According to DFT-LDA, Sc₂InN₃ (#164) (+1% uniaxial strain along [0001]) has an atomic volume of 11.3 A^3/atom.
According to r2SCAN meta-GGA, lead zirconate (#38) (-2.4% uniaxial strain along [100], other dimensions held) has a hole effective mass (harmonic mean over directions) of 0.578 m0.
According to PET-MAD-S 1.6 (machine-learned potential), Al₄PSb₃ (#25) has an atomic volume of 27.0 A^3/atom.
According to PET-MAD-S 1.6 (machine-learned potential), In5S5Cl (P21/m) (+2.25% biaxial strain in the (001) plane, other dimensions held) has a strain energy Es of 7.087 meV per atom and a ⟨σ∥⟩ (tension positive) of 1.950 GPa.
At the rev-vdW-DF2 level, MgZnCl₄ (#115) (+2% uniaxial strain along [110]) shows an atomic volume of 25.0 A^3/atom.
According to DFT (PBE), Ti₃Co₃GeSi₂ (#174) has an E_f of -0.73 eV/atom.
At the DFT-LDA level, ZnCu₂SnO₄ (#99) (at 4.5 GPa) shows a N(E) within ~0.2 eV of EF of 0.352 states/eV per atom.
At the DFT (PBEsol) level, Ba₂Fe₄P₃Br₃ (#38) (+3% uniaxial strain along [100], other dimensions held) shows a mean NN distance of 2.482 Å, a shortest P–neighbor distance in the first coordination shell of 2.242 Å and a longest P bond length in the first coordination shell of 2.320 Å.
At the PET-OMAD-S (machine-learned potential) level, ZrAl3-type Pd3Tl (I4/mmm) (+1.5% biaxial strain in the (110) plane) shows an atomic volume of 16.3 A^3/atom.
According to MACE-MPA-0 (machine-learned potential), La₂PbSnO₆ (#148) has an E_f of -2.53 eV/atom.
At the DFT (PBE) level, Ag₆InSi (#123) (+1% biaxial strain in the (001) plane) shows an atomic volume of 18.2 A^3/atom.
According to MACE-MPA-0 (machine-learned potential), YGa₂N₃ (#164) has a stiffness matrix element C44 of 53.86 GPa, a VRH Poisson's ratio of 0.389, a speed of sound (longitudinal, polycrystalline) of 5.734 km s⁻¹, a transverse wave speed cT in a polycrystalline solid of 2.444 km s⁻¹ and an elastic-constant Debye temperature TD of 366.0 K.
At the DFT (PBEsol) level, HfTaC₂ (#123) shows an E_f of -0.87 eV/atom.
At the DFT-LDA level, Zr2Se3S (Cm) (remark: doubtful: the gap is so narrow that the bands may be crossed or inverted) shows a computed VBM–CBM gap of 0.08 eV.
According to DFT (PBE), Sc2Ni2Sn (P4/mbm) has a net magnetic moment μ of 0.00 μB per atom.
According to DFT (PBE), CaSrTi2O6 (P4/mmm) has an E_f of -3.13 eV/atom.
At the PBE+D3(BJ) level, LuBiAl₂O₆ (#225) (at 3 GPa) shows a computed VBM–CBM gap of 2.56 eV.
At the DFT (PBEsol) level, Fe₃NiB₂ (#42) (+1.12% shear strain between [001] and [100]) shows a computed VBM–CBM gap of 0.00 eV.
At the GLLB-SC level, a 2D sheet of Mg₂Br₃Cl shows a hole effective mass (harmonic mean over directions) of 0.838 m0.
At the r²SCAN+rVV10 level, WSn₂TaS₈ (#156) (remark: doubtful: it includes the strain energy of another functional's geometry) shows an E_f of -0.61 eV/atom.
At the HSEsol level, ScAl2N3 (Cm) (+2.4% uniaxial strain along [100]) shows a computed Eg^dir of 4.771 eV.
According to AM05, C-type lutetium pyrosilicate (remark: doubtful: it includes the strain energy of another functional's geometry) has an E_f of -3.26 eV/atom.
At the DFT (PBE) level, ScPb₂TaSe₆ (#225) shows an atomic volume of 27.1 A^3/atom.
According to DFT (PBEsol), WMoN₂ (#194) has a stiffness matrix element C33 of 812.9 GPa and a stiffness matrix element C44 of 226.4 GPa.
According to r2SCAN meta-GGA, HTaO3 (R-3c) has an E_f of -2.18 eV/atom.
According to PET-MAD-S 1.6 (machine-learned potential), Zn4S3Se (P3m1) (-1% uniaxial strain along [0001]) has an atomic volume of 20.3 A^3/atom.
According to DFT (PBEsol), FeZn5Te6 (P3m1) has an atomic volume of 28.6 A^3/atom.
At the SevenNet-0 (machine-learned potential) level, NbSi₂C₃ (#156) shows a lowest Γ-point phonon frequency excluding acoustic modes (imaginary reported as negative) of 63.37 cm⁻¹.
According to GW (G₀W₀@PBE), β-quartz germanium dioxide has a computed VBM–CBM gap of 5.78 eV. In experiments on GeO2 (rutile, P42/mnm), the band gap is 4.68 eV (10 K, optical absorption).
At the DFT (PBEsol) level, Sb₂GaP₂As (#156) (on the lattice of In2GaP2As) shows a N(E) within ~0.2 eV of EF of 0.484 states/eV per atom.
According to HSE06@PBE, KLiNb₂O₆ (#5) (+1.6% biaxial strain in the (001) plane) has a computed Eg^dir of 5.539 eV.
According to r2SCAN meta-GGA, Na₄MoWO₈ (#216) (-1.2% uniaxial strain along [110]) has a density ρ of 4.473 g/cm³, a mean NN distance of 1.948 Å, a shortest Mo–neighbor distance in the first coordination shell of 1.776 Å, a longest Mo bond length in the first coordination shell of 1.777 Å and an average transverse strain of 0.338 %.